Calculated properties

r²SCAN gives ThGeO4 (I41/a) (-1.5% biaxial strain in the (001) plane) a theoretical smallest direct gap of 4.994 eV.
HSE06@PBE predicts that Ge₃Si₃N₈ (#6) (ε_biax = +1.6% in the (001) plane, all other strains zero) has a theoretical smallest direct gap of 4.631 eV.
PBE gives Li₇BiO₆ (#146) a theoretical smallest direct gap of 2.074 eV.
HSE06@PBE gives NaZnCO₃F (#187) a theoretical smallest direct gap of 3.899 eV.
PBEsol gives Pb₂ZrTiO₆ (#160) (ε_biax = +1.6% in the (0001) plane, all other strains zero) a theoretical smallest direct gap of 2.681 eV.
HSEsol gives HfCl₄ (#13) a theoretical smallest direct gap of 5.161 eV.
PBE0@PBE predicts that InGaSe₂ (#160) (remark: doubtful: the step to a band edge, which was taken from another method's bands, may not hold here) has a theoretical smallest direct gap of 1.230 eV.
LDA gives SiSn (#156) (ε_biax = -1.5% in the (0001) plane, all other strains zero) a theoretical smallest direct gap of 0.621 eV.
Experiment gives unstrained Li2ZrO3 (C2/c) a smallest direct gap of 5.5 eV (powder, UV-vis diffuse reflectance). HSE06@PBE predicts that monoclinic Li₂ZrO₃ (#15) (-3% equibiaxial strain in (001)) has a theoretical smallest direct gap of 5.801 eV.
HSEsol predicts that Al3PAsSb (Cm) has a theoretical smallest direct gap of 1.514 eV.
PBE0@PBE predicts that Zr2GeO6 (Immm) has a theoretical smallest direct gap of 3.198 eV.
PBE0 gives Sc₄InN₅ (#71) (uniaxial strain ∥ [001]: +2.4%) a theoretical smallest direct gap of 2.513 eV.
HSE06+D3(BJ) gives SrAgAs (#194) a theoretical smallest direct gap of 0.670 eV.
Experiment gives unstrained Bi2Se3 (tetradymite, R-3m) a band gap of 0.27 eV (298 K). HSE06 gives rhombohedral Bi2Se3 (R-3m) (+2% biaxial strain in the (0001) plane) a theoretical smallest direct gap of 0.449 eV.
PBE predicts that Ga₂Al₂N₃P (#6) has a theoretical smallest direct gap of 0.341 eV.
vdW-DF-cx predicts that BaPbHf₂O₆ (#38) has a theoretical smallest direct gap of 3.716 eV.
When unstrained SiO2 (P42/mnm) is measured, the optical gap is 8.75 eV (single crystal, 290 K, optical absorption threshold). PBE predicts that alpha-quartz SiO2 (P3121) (-3% biaxial strain in the (0001) plane, other dimensions held) has a theoretical smallest direct gap of 6.203 eV.
In experiments on In0.25Ga0.75N (alloy, wurtzite, P63mc), the band gap is 2.71 eV (film, spectroscopic ellipsometry). HSE06 gives InGa3N4 (P3m1) a theoretical smallest direct gap of 1.714 eV.
GW (G₀W₀@PBE) gives GeSi₃ (#156) a theoretical smallest direct gap of 1.289 eV.
r2SCAN+D3(BJ) predicts that Sr2AlBiO6 (Fm-3m) (at 3 GPa) has a theoretical smallest direct gap of 1.165 eV.
HSE06 gives kesterite Cu₂ZnGeTe₄ (-0.8% equibiaxial strain in (001)) a theoretical smallest direct gap of 0.693 eV.
HSE06@PBE gives Pb5CdTe6 (C2/m) (-2% uniaxial strain along [100]) a theoretical smallest direct gap of 1.136 eV.
PBEsol gives Al₄GaP₄Sb (#8) a theoretical smallest direct gap of 0.593 eV.
When GaP (P63mc) is measured, the band gap is 2.19 eV (nanostructure, film, 10 K, photoluminescence excitation). HSE06@PBE gives wurtzite GaP (ε_biax = +1.5% in the (0001) plane, all other strains zero) a theoretical smallest direct gap of 1.789 eV.